Calculated properties

compound  space group  system  functional  remark  result  lab value
(100)-oriented CuBiOTe surface  No. 129  6.0 Å thick  r2SCAN+rVV10  -  workfunction 3.67 eV  -
Ag2PdSn  No. 59  -  DFT (LDA)  -  a-axis lattice constant 4.622 Å; b lattice parameter 5.570 Å; c-axis length 5.140 Å; theoretical density 11.06 g/cm³; average nearest-neighbor distance 2.763 Å; minimum nearest-neighbour distance 2.757 Å  -
alpha-cristobalite SiO2  -  -  MACE-MPA-0 (machine-learned potential)  -  volume 15.5 Å³/atom  volume = 14.11 Å³/atom (10 K, diffraction)
MoSiC2  P63mc  -  DFT-r2SCAN  -  bulk modulus 224 GPa  -
GeO  P4/nmm  sheet, 1 layer  HSE06@PBE  -  CBM depth below vacuum 3.02 eV  -
Sb6SSe4Te4  No. 8  two-dimensional structure, 1L nanosheet  rVV10  -  formation energy per atom -0.14 eV atom⁻¹  -
RuIrO4  No. 65  oxygen-site phosphorus (next to 2 Ir and 1 Ru), -1.5% biaxial strain in the (100) plane ({110} in the parent tetragonal cell), 1/16 doping  DFT (LDA)  -  DOS within ~0.4 eV of EF 0.519 states/eV per atom  -
Sc3AlN4  No. 221  -  DFT-PBE  doubtful: the cell and its end members may not have kept one structure  formation energy referenced to the Fm-3m phases of ScN and AlN 127.5 meV per atom  -